According to PET-OMAD-S (machine-learned potential), CSiV2 (P4/mmm) (remark: without LO-TO splitting) has a top zone-centre optical mode of 563 cm-1.

According to DFT (PBE), GaIn2O6Sc (R3) (remark: without LO-TO splitting) has a top zone-centre optical mode of 597 cm-1.

At the vdW-DF-cx level, BrMg2P (R3m) (remark: without LO-TO splitting) shows a top zone-centre optical mode of 392 cm-1.

At the PET-MAD-S 1.6 (machine-learned potential) level, Br2LiN2Sc (P2_1/c) (remark: without LO-TO splitting) shows a top zone-centre optical mode of 1884 cm-1.

According to PET-OMat-S (machine-learned potential), BiGeSbTe4 (C2/m) (remark: without LO-TO splitting) has a top zone-centre optical mode of 168 cm-1.

At the GFN1-xTB (tight binding) level, Al2AsGaP2 (Imm2) (+4.5% shear strain between [001] and [100]) (remark: without LO-TO splitting) shows a top zone-centre optical mode of 401 cm-1.

At the MACE-MPA-0 (machine-learned potential) level, Sr2LaRuO6 (R-3) (remark: without LO-TO splitting) shows a top zone-centre optical mode of 691 cm-1.

At the DFT (PBEsol) level, AsNb (I4_1md) (+2% biaxial strain in the (001) plane) (remark: without LO-TO splitting) shows a top zone-centre optical mode of 253 cm-1. In the lab, unstrained AsNb (non-centrosymmetric body-centred tetragonal (AsNb type), I41md) shows a highest zone-centre phonon of 268.2 cm⁻¹ (single crystal, 300 K, polarized micro-Raman).

According to DFT (PBEsol), ordered AlP0.5As0.5 (R3m) (remark: without LO-TO splitting) has a top zone-centre optical mode of 416 cm-1.

According to PET-OMAD-S (machine-learned potential), ordered Cd0.5Zn0.5Te (P-4m2) (remark: without LO-TO splitting) has a top zone-centre optical mode of 174 cm-1.

At the DFT (LDA) level, WC-type NNb (+1% biaxial strain in the (0001) plane, other dimensions held) (remark: without LO-TO splitting) shows a top zone-centre optical mode of 541 cm-1.

At the DFT (PBE) level, BiCa4OSb (I4mm) (remark: without LO-TO splitting) shows a top zone-centre optical mode of 302 cm-1.